According to B3LYP, tetradymite-type Sb2Te2Se [R-3m] (remark: it relaxed far from the starting structure) has a mean atomic volume of 51 Å^3/atom. As measured, it has a volume of 30.32 Å³/atom (302 K, diffraction).